Measurements on undoped MgSiP2 (chalcopyrite, I-42d) find a band gap of 2.34 eV (UV-vis-NIR transmittance). With HSE06, we obtain for Cd on the Mg site in chalcopyrite MgSiP2 (1 in every 16 substituted) a calculated widest band gap in the vicinity of the Fermi level of 1.988 eV and a calculated E_LUMO − E_HOMO of 1.988 eV.
With HSE06, we obtain for Ta substituting for Cr in CrF5 in Pbcm (1 in 4) (remark: doubtful) a calculated widest band gap in the vicinity of the Fermi level of 2.851 eV.
Experimentally, undoped V2O5 (Pmmn) has a band gap of 2.23 eV. Calculations on Sc on the vanadium site (4-fold site) in beta-V2O5 (1 in every 8 substituted) with DD-r2SCANH (remark: doubtful) yield a calculated widest band gap in the vicinity of the Fermi level of 1.589 eV.
With DSH, we obtain for a neutral vacant Ga site (site 2 of 2) in In2GaN3 in R3 (24-site supercell) a calculated widest band gap in the vicinity of the Fermi level of 0.656 eV, a calculated E_LUMO − E_HOMO of 0.656 eV, a net spin magnetization integrated over the cell of 3 μ_B and a largest local magnetic moment (spin contribution) of 0.767 μ_B.
With PBE0@PBE, we obtain for TeSe5 in C2 a calculated widest band gap in the vicinity of the Fermi level of 1.483 eV and a calculated E_LUMO − E_HOMO of 1.483 eV.
With HSE06, we obtain for Ag on the Cd site (site 2 of 3) in Mg2Cd3ZnSe6 in Cm (1 in every 9 substituted) a calculated widest band gap in the vicinity of the Fermi level of 1.966 eV and a calculated E_LUMO − E_HOMO of 0.000 eV.
Calculations on In2Al4As5Sb in P3m1 with r2SCAN yield a calculated widest band gap in the vicinity of the Fermi level of 0.904 eV and a calculated E_LUMO − E_HOMO of 0.904 eV.
In the lab, undoped BaZrO3 (Pm-3m) shows a band gap of 5.1 eV (powder, UV-vis diffuse reflectance). Calculations on Ta on the Zr site in BaZrO3 in R-3c (1 in every 6 substituted) with HSE06 yield a calculated widest band gap in the vicinity of the Fermi level of 4.281 eV and a calculated E_LUMO − E_HOMO of 0.000 eV.
With rVV10, we obtain for I on the Te site in W2Se3Te in P2/m (1 in every 4 substituted) a calculated widest band gap in the vicinity of the Fermi level of 0.567 eV and a calculated E_LUMO − E_HOMO of 0.000 eV.
Calculations on Te on the Se site (site 4 of 5) in WMo3S3Se5 in Pm (1 in every 10 substituted) with HSE06+D3(BJ) yield a calculated widest band gap in the vicinity of the Fermi level of 1.259 eV and a calculated E_LUMO − E_HOMO of 1.259 eV.
Calculations on Ce on the Ca site in Ca2Al2O5 in Ima2 (1 in every 8 substituted) with HSE06 yield a calculated widest band gap in the vicinity of the Fermi level of 2.160 eV, a calculated E_LUMO − E_HOMO of 1.015 eV, a net spin magnetization integrated over the cell of 2 μ_B and a largest local magnetic moment (spin contribution) of 1.094 μ_B.
With HSE12, we obtain for a neutral vacant Sn site (next to 3 S and 3 Se) in a sheet of Sn2PtS4Se2 (27-site supercell) a calculated widest band gap in the vicinity of the Fermi level of 1.617 eV and a calculated E_LUMO − E_HOMO of 1.617 eV.
With HSE06, we obtain for In on the Ga site in ZnGa2SiAs4 in I-42m (1 in every 10 substituted) a calculated widest band gap in the vicinity of the Fermi level of 1.650 eV and a calculated E_LUMO − E_HOMO of 1.650 eV.
With HSE06, we obtain for Al7P6As in R3m a calculated widest band gap in the vicinity of the Fermi level of 1.974 eV and a calculated E_LUMO − E_HOMO of 1.974 eV.
With PBEsol, we obtain for a neutral O vacancy (site 4 of 4) in Mg2CuAs2O8 in P-1 (26-atom cell) a calculated widest band gap in the vicinity of the Fermi level of 1.597 eV and a calculated E_LUMO − E_HOMO of 0.784 eV.
Calculations on neutral antisite Zn on the Ti sublattice in ZnTiN2 in I-42d (40-site supercell) with HSE06 yield a calculated widest band gap in the vicinity of the Fermi level of 2.303 eV, a calculated E_LUMO − E_HOMO of 0.523 eV, a net spin magnetization integrated over the cell of 2 μ_B and a largest local magnetic moment (spin contribution) of 0.310 μ_B.
In experiments on Ga2O3 (R-3c), the band gap is 5.1 eV (α, corundum). With r2SCAN+rVV10, we obtain for corundum-type Ga2O3 a calculated widest band gap in the vicinity of the Fermi level of 3.593 eV and a calculated E_LUMO − E_HOMO of 3.593 eV.
With HSE06, we obtain for Sb on the S site (next to 3 Cd and 1 Hg) in Cd5HgS2Se4 in P3 (x_Sb = 16.7%) a calculated widest band gap in the vicinity of the Fermi level of 0.704 eV, a calculated E_LUMO − E_HOMO of 0.000 eV, a net spin magnetization integrated over the cell of 1 μ_B and a largest local magnetic moment (spin contribution) of 0.267 μ_B.
Calculations on Cd on the Ag site (site 2 of 2) in MgAg2SnTe4 in I-4 (1 in every 8 substituted) with BLYP yield a calculated widest band gap in the vicinity of the Fermi level of 0.379 eV and a calculated E_LUMO − E_HOMO of 0.000 eV.
With HSE06, we obtain for MgZnS2 in Pna21 a calculated widest band gap in the vicinity of the Fermi level of 4.086 eV and a calculated E_LUMO − E_HOMO of 4.086 eV.
In experiments on PtS (P42/mmc), the band gap is 1.4 eV (powder, diffuse reflectance). With HSE06, we obtain for cooperite (PtS) a calculated widest band gap in the vicinity of the Fermi level of 1.690 eV and a calculated E_LUMO − E_HOMO of 1.690 eV.
Calculations on Ga8PAs7 in I-42m with DD-r2SCANH+SOC yield a calculated widest band gap in the vicinity of the Fermi level of 1.458 eV and a calculated E_LUMO − E_HOMO of 1.458 eV.
With r2SCAN+D3(BJ)-ATM, we obtain for neutral antisite P on the As sublattice (site 4 of 4) in In3Al3P2As4 in P3m1 (48-site supercell) a calculated widest band gap in the vicinity of the Fermi level of 1.113 eV and a calculated E_LUMO − E_HOMO of 1.113 eV.
Calculations on Ge on the Sb site in Cs4Au2AsSb in Amm2 (1 in every 4 substituted) with HSE06 yield a calculated widest band gap in the vicinity of the Fermi level of 0.828 eV, a calculated E_LUMO − E_HOMO of 0.828 eV, a net spin magnetization integrated over the cell of 1 μ_B and a largest local magnetic moment (spin contribution) of 0.229 μ_B.